According to DFT-r2SCAN, Sc2CoAg (space group P4/mmm, No. 123) (under 6 GPa pressure) has a length of lattice vector a of 3.151 angstrom, a lattice constant c of 6.761 angstrom, a mass per unit volume of 6.352 g cm⁻³, an average nearest-neighbour interatomic distance of 2.742 angstrom, a shortest bond length from Co to its first coordination sphere of 2.683 angstrom and a largest Co–ligand distance in the first coordination shell of 2.683 angstrom.

According to DFT-r2SCAN, BaSrSc2Se6 (space group Cm, No. 8) has a length of lattice vector a of 14.45 angstrom, a b of 5.446 angstrom, a lattice constant c of 7.818 angstrom, a mass per unit volume of 4.410 g cm⁻³, an average nearest-neighbour interatomic distance of 2.658 angstrom and a conventional-cell β of 105.1 deg.

According to DFT-r2SCAN, Pb4CdSTe4 (space group R-3m, No. 166) has a length of lattice vector a of 4.479 angstrom, a lattice constant c of 54.71 angstrom, a mass per unit volume of 7.777 g cm⁻³, an average nearest-neighbour interatomic distance of 3.125 angstrom, a shortest bond length from S to its first coordination sphere of 3.034 angstrom and a largest S–ligand distance in the first coordination shell of 3.034 angstrom.

At the DFT-HSE06 level, half-Heusler TiIrAs (space group F-43m, No. 216) (under 2 GPa pressure) shows a length of lattice vector a of 5.857 angstrom, a mass per unit volume of 10.41 g cm⁻³, an average nearest-neighbour interatomic distance of 2.536 angstrom, a shortest bond length from Ir to its first coordination sphere of 2.536 angstrom, a largest Ir–ligand distance in the first coordination shell of 2.536 angstrom and a volumetric change of -1.001 %.

According to DFT-r2SCAN, ZrRuRhGa (space group F-43m, No. 216) has a length of lattice vector a of 6.265 angstrom, a mass per unit volume of 9.859 g cm⁻³ and an average nearest-neighbour interatomic distance of 2.713 angstrom.

At the DFT-r2SCAN level, NiCu3 (space group Cmmm, No. 65) shows a length of lattice vector a of 5.033 angstrom, a b of 7.020 angstrom, a lattice constant c of 2.518 angstrom, a mass per unit volume of 9.308 g cm⁻³ and an average nearest-neighbour interatomic distance of 2.500 angstrom.

According to DFT-r2SCAN, Mn2CoZn (space group P4mm, No. 99) has a length of lattice vector a of 2.991 angstrom, a lattice constant c of 6.016 angstrom, a mass per unit volume of 7.225 g cm⁻³ and an average nearest-neighbour interatomic distance of 2.528 angstrom.

At the DFT-r2SCAN level, Mg4SiGeO8 (space group F-43m, No. 216) shows a length of lattice vector a of 8.158 angstrom, a mass per unit volume of 3.988 g cm⁻³ and an average nearest-neighbour interatomic distance of 1.812 angstrom.

At the DFT-r2SCAN level, InSn (space group P4/mmm, No. 123) shows a length of lattice vector a of 3.200 angstrom, a lattice constant c of 5.258 angstrom, a mass per unit volume of 7.204 g cm⁻³ and an average nearest-neighbour interatomic distance of 3.200 angstrom.

At the DFT-PBEsol level, Sr4IrAu (space group P4/mmm, No. 123) shows a length of lattice vector a of 5.159 angstrom, a lattice constant c of 7.364 angstrom, a mass per unit volume of 6.268 g cm⁻³, an average nearest-neighbour interatomic distance of 3.131 angstrom and an average distance d_avg from Ir to the 8 nearest atoms of 3.112 angstrom.

According to r²SCAN+rVV10, MnPd2O6 (space group P-31m) has a length of lattice vector a of 5.163 angstrom, a mass per unit volume of 6.129 g cm⁻³, an average nearest-neighbour interatomic distance of 1.935 angstrom and an average distance d_avg from Pd to the 6 nearest atoms of 2.001 angstrom.

At the r²SCAN+D3(BJ) level, WSTe (space group R3m, No. 160) (biaxially strained by -1% in the (0001) plane) shows a length of lattice vector a of 3.314 angstrom, a lattice constant c of 19.95 angstrom, a mass per unit volume of 9.023 g cm⁻³, an average nearest-neighbour interatomic distance of 2.515 angstrom, a shortest bond length from S to its first coordination sphere of 2.420 angstrom and a largest S–ligand distance in the first coordination shell of 2.420 angstrom.

At the DFT-r2SCAN level, CaZrBi2 (space group R-3m, No. 166) shows a length of lattice vector a of 4.310 angstrom, a lattice constant c of 22.40 angstrom, a mass per unit volume of 7.593 g cm⁻³, an average nearest-neighbour interatomic distance of 3.067 angstrom, a shortest bond length from Bi to its first coordination sphere of 3.021 angstrom and a largest Bi–ligand distance in the first coordination shell of 3.206 angstrom.

According to DFT-HSE06, Mg3HgTe4 (space group P-43m, No. 215) has a length of lattice vector a of 6.488 angstrom, a mass per unit volume of 4.767 g cm⁻³ and an average nearest-neighbour interatomic distance of 2.803 angstrom.

At the DFT-r2SCAN level, La2ZnGa3Al4 (space group P-4m2, No. 115) shows a length of lattice vector a of 4.367 angstrom, a lattice constant c of 10.64 angstrom, a mass per unit volume of 5.400 g cm⁻³ and an average nearest-neighbour interatomic distance of 2.711 angstrom.

According to DFT-r2SCAN, YScAl2N4 (space group P2/m, No. 10) (biaxially strained by +2.4% in the (001) plane) has a length of lattice vector a of 5.480 angstrom, a b of 3.198 angstrom, a lattice constant c of 5.375 angstrom, a mass per unit volume of 4.577 g cm⁻³, an average nearest-neighbour interatomic distance of 2.171 angstrom and a shortest bond length from N to its first coordination sphere of 2.106 angstrom.

At the DFT-HSE06 level, CsK3Cl4 (space group Cmmm, No. 65) (biaxially strained by +1.5% in the (010) plane) shows a length of lattice vector a of 9.408 angstrom, a b of 13.01 angstrom, a lattice constant c of 4.679 angstrom, a mass per unit volume of 2.273 g cm⁻³, an average nearest-neighbour interatomic distance of 3.212 angstrom and a shortest bond length from Cl to its first coordination sphere of 3.136 angstrom.

At the DFT-r2SCAN level, Zn2GeSiN4 (space group I-4, No. 82) (biaxially strained by -1% in the (001) plane) shows a length of lattice vector a of 4.455 angstrom, a lattice constant c of 8.616 angstrom, a mass per unit volume of 5.583 g cm⁻³, an average nearest-neighbour interatomic distance of 1.831 angstrom, a shortest bond length from Zn to its first coordination sphere of 2.025 angstrom and a largest Zn–ligand distance in the first coordination shell of 2.033 angstrom.

At the r²SCAN+D3(BJ) level, Sn3S4Se2 (space group C2/m) shows a length of lattice vector a of 13.85 angstrom, a b of 3.716 angstrom, a lattice constant c of 8.812 angstrom, a mass per unit volume of 4.882 g cm⁻³, an average nearest-neighbour interatomic distance of 2.591 angstrom and a conventional-cell β of 105.5 deg.

According to DFT-r2SCAN, MnPt5 (space group Cmmm, No. 65) has a length of lattice vector a of 3.904 angstrom, a b of 11.84 angstrom, a lattice constant c of 3.918 angstrom, a mass per unit volume of 18.89 g cm⁻³ and an average nearest-neighbour interatomic distance of 2.740 angstrom.

According to DFT-r2SCAN, B5N2P2As (space group Cm, No. 8) has a length of lattice vector a of 15.52 angstrom, a b of 3.007 angstrom, a lattice constant c of 4.250 angstrom, a mass per unit volume of 3.810 g cm⁻³, an average nearest-neighbour interatomic distance of 1.727 angstrom and a conventional-cell β of 105.8 deg.

At the r²SCAN+rVV10 level, 3R-MoTe2 (space group R3m, No. 160) (biaxially strained by +1.5% in the (0001) plane) shows a length of lattice vector a of 3.604 angstrom, a lattice constant c of 21.13 angstrom, a mass per unit volume of 7.360 g cm⁻³, an average nearest-neighbour interatomic distance of 2.735 angstrom, a shortest bond length from Mo to its first coordination sphere of 2.734 angstrom and a largest Mo–ligand distance in the first coordination shell of 2.736 angstrom. When unstrained MoTe2 (hexagonal, P63/mmc) is measured, the density is 7.7 g/cm³ (298 K).

At the DFT-r2SCAN level, β-TaNO shows a length of lattice vector a of 4.971 angstrom, a b of 5.035 angstrom, a lattice constant c of 5.186 angstrom, a mass per unit volume of 10.95 g cm⁻³, an average nearest-neighbour interatomic distance of 2.022 angstrom and a conventional-cell β of 99.63 deg. In the lab, TaNO (P21/c) shows a = 4.968, b = 5.037, c = 5.185 Å (powder, on the paper's own axes).

According to DFT-HSE06, defect chalcopyrite MnGa2Se4 (biaxially strained by -3.6% in the (001) plane) has a length of lattice vector a of 5.541 angstrom, a lattice constant c of 11.25 angstrom, a mass per unit volume of 4.905 g cm⁻³, an average nearest-neighbour interatomic distance of 2.434 angstrom, a shortest bond length from Se to its first coordination sphere of 2.415 angstrom and a largest Se–ligand distance in the first coordination shell of 2.540 angstrom. In the lab, unstrained MnGa2Se4 (I-4) shows a = 5.676, c = 10.76 Å (diffraction).

At the DFT-HSE06 level, Li2InAlSe4 (space group I-42m, No. 121) shows a length of lattice vector a of 5.687 angstrom, a lattice constant c of 12.09 angstrom, a mass per unit volume of 4.004 g cm⁻³, an average nearest-neighbour interatomic distance of 2.460 angstrom and an average distance d_avg from Se to the 4 nearest atoms of 2.518 angstrom.

According to DFT-r2SCAN, LiBeAs (space group P6_3mc, No. 186) has a length of lattice vector a of 3.854 angstrom, a lattice constant c of 6.244 angstrom, a mass per unit volume of 3.757 g cm⁻³ and an average nearest-neighbour interatomic distance of 2.385 angstrom. Measurements on LiBeAs (ZrSiS type, P4/nmm) find a density of 3.41 g/cm³ (single crystal).

At the DFT-PBEsol level, Ga3AlAs2Sb2 (space group R3m, No. 160) (-2% uniaxial strain parallel to [1-100]) shows a length of lattice vector a of 4.124 angstrom, a lattice constant c of 40.99 angstrom, a mass per unit volume of 5.124 g cm⁻³, an average nearest-neighbour interatomic distance of 2.511 angstrom, a shortest bond length from Ga to its first coordination sphere of 2.459 angstrom and a largest Ga–ligand distance in the first coordination shell of 2.649 angstrom.

According to DFT-r2SCAN, Cs2PbClBr5 (space group I4mm, No. 107) has a length of lattice vector a of 7.753 angstrom, a lattice constant c of 11.06 angstrom, a mass per unit volume of 4.537 g cm⁻³, an average nearest-neighbour interatomic distance of 2.943 angstrom and an average Br nearest-neighbor distance of 2.718 angstrom.

According to DFT-PBEsol, BaCu2O2 (space group I4_1/amd, No. 141) has a length of lattice vector a of 5.671 angstrom, a lattice constant c of 9.973 angstrom, a mass per unit volume of 6.138 g cm⁻³, an average nearest-neighbour interatomic distance of 1.978 angstrom and an average distance d_avg from Ba to the 6 nearest atoms of 2.755 angstrom. In the lab, it shows a = 5.722, c = 10.064 Å (diffraction).

At the DFT-r2SCAN level, Na4BrCl3 (space group Amm2) (remark: doubtful: two programs disagree under PBEsol) shows a length of lattice vector a of 4.615 angstrom, a b of 10.38 angstrom and a lattice constant c of 10.65 angstrom.

At the DFT-r2SCAN level, BaCu2GeS4 (space group P3121) (+1.6% biaxial strain in the (0001) plane) shows a length of lattice vector a of 6.326 angstrom, a lattice constant c of 15.28 angstrom, a mass per unit volume of 4.377 g cm⁻³, an average nearest-neighbour interatomic distance of 2.390 angstrom, a shortest bond length from Ba to its first coordination sphere of 3.162 angstrom and a largest Ba–ligand distance in the first coordination shell of 4.034 angstrom. As measured, unstrained BaCu2GeS4 (P3121) has a = 6.209 Å (single crystal, 296 K, single-crystal X-ray diffraction). As measured, unstrained BaCu2GeS4 (trigonal) has a density of 4.43 g/cm³ (from lattice parameters, X-ray).

According to DFT-r2SCAN, Li2InGaSe4 (space group I-4, No. 82) (+3% uniaxial strain parallel to [001]) has a length of lattice vector a of 5.856 angstrom, a lattice constant c of 11.63 angstrom, a mass per unit volume of 4.281 g cm⁻³, an average nearest-neighbour interatomic distance of 2.477 angstrom, a shortest bond length from Li to its first coordination sphere of 2.538 angstrom and a largest Li–ligand distance in the first coordination shell of 2.564 angstrom.